Ga3NPAs (Imm2, No. 44); HSEsol; calculated smallest direct gap: 0.501 eV
ThCs2Cl6 (111) surface (Fm-3m, No. 225), 6.2 Å thin film; hybrid DFT (HSE06); calculated smallest direct gap: 6.737 eV
ordered In0.6Al0.4P (Cm, No. 8); HSEsol; calculated smallest direct gap: 2.187 eV; hole conductivity effective mass (directional harmonic mean): 0.284 mₑ [lab value: In0.6Al0.4P (alloy, P63mc): band gap 2.23 eV (nanostructure, 300 K, photoluminescence)]
R-niobia; HSE03; calculated smallest direct gap: 4.279 eV [lab value: Nb2O5 (orthorhombic, Pbam): band gap 3.5 eV]
arsenic(III) selenide (As2Se3) (C2/m, No. 12); HSE06@PBE; calculated smallest direct gap: 1.098 eV [lab value: As2Se3 (phase not stated): smallest direct gap 2.2 eV (single crystal, optical absorption and photoconduction)]
Sn2PbTe3 (010) surface (Immm, No. 71), 9.5 Å thin film; DFT (r2SCAN); calculated smallest direct gap: 0.614 eV
aluminium monoxycarbide (Al2CO) (I-42d, No. 122); hybrid DFT (HSE06); calculated smallest direct gap: 3.295 eV
ZnCdMgSe3 (P63mc, No. 186); DFT (LDA); calculated smallest direct gap: 0.989 eV
ScSH (11-20) surface (P-6m2, No. 187), 3.5 Å thin film; HSE03; calculated smallest direct gap: 1.181 eV
La2MgO4 (110) surface (Cmce, No. 64), 7.5 Å thin film; WC; calculated smallest direct gap: 3.645 eV
CsRbHCl (R3m), (11-20) surface, 9.1 Å film; HSE12s; calculated smallest direct gap: 3.496 eV
NaLuO2 (R-3m), (11-20) surface, 9.9 Å film; hybrid DFT (HSE06); calculated smallest direct gap: 3.683 eV